DFT results

- BaCd2P2 [P-3m1]: HSE computed smallest valence-to-conduction band gap at the same k-point 1.383 eV; vs experimental value: band gap = 1.46 eV (powder, photoluminescence)